DFT results

Within PBEsol, a neutral S-on-W antisite in a sheet of WS2 (36-atom cell) is found to have a theoretical width of the largest electronic gap close to EF of 0.607 eV and a theoretical E_LUMO − E_HOMO of 0.458 eV.
A neutral selenium-site vacancy (VSe) in ordered BeTe0.25Se0.75 (space group P-43m, #215) (supercell of 32 atoms) was studied in HSE06@PBE, where its theoretical width of the largest electronic gap close to EF equals 1.996 eV and its theoretical E_LUMO − E_HOMO equals 1.996 eV.
Within r2SCAN+rVV10, aluminum on the silicon site (AlSi) (next to 3 N and 1 O) in BaSi6N8O (space group Cm, #8) (1 of 12 replaced) is found to have a theoretical width of the largest electronic gap close to EF of 4.459 eV and a theoretical E_LUMO − E_HOMO of 0.000 eV.
ZnFe2O4 (space group I4_1/amd, #141) was studied in PBE0, where its theoretical width of the largest electronic gap close to EF equals 3.480 eV, its theoretical E_LUMO − E_HOMO equals 3.480 eV and its largest atomic spin magnetic moment equals 4.220 μB. Experimentally, ZnFe2O4 (Fd-3m) has an ordered moment of 3 μB (single crystal, for Fe, 6 K, single-crystal neutron diffraction). Experimentally, ZnFe2O4 (spinel, Fd-3m) has a band gap of 1.9 eV.
ordered Hf0.25Zr0.75O2 (space group Pmm2, #25) was studied in HSE06@PBE, where its theoretical width of the largest electronic gap close to EF equals 6.179 eV and its theoretical E_LUMO − E_HOMO equals 6.179 eV.
O3-NaRhO2 (-3% biaxial strain in the (0001) plane) was studied in PW91, where its theoretical width of the largest electronic gap close to EF equals 1.318 eV and its theoretical E_LUMO − E_HOMO equals 1.318 eV. Experimentally, unstrained NaRhO2 (R-3m) has a band gap of 1.8 eV (298 K, UV-vis diffuse reflectance).
Within HSE06@PBE, zinc on the lithium site (ZnLi) in LiF (space group I4/mmm, #139) (1-in-16 doping, with +0.5% equibiaxial strain parallel to (001)) is found to have a theoretical width of the largest electronic gap close to EF of 6.557 eV, a theoretical E_LUMO − E_HOMO of 1.201 eV, a total spin moment per cell of 1 μB and a largest atomic spin magnetic moment of 0.408 μB. Experimentally, undoped LiF (Fm-3m) has a band gap of 13.6 eV (direct, at zone centre).
Within r2SCAN, Cu2O (space group Pn-3m) is found to have a theoretical width of the largest electronic gap close to EF of 0.792 eV and a theoretical E_LUMO − E_HOMO of 0.792 eV. Experimentally, Cu2O (Pn-3m) has a band gap of 2.17 eV (cubic, 298 K).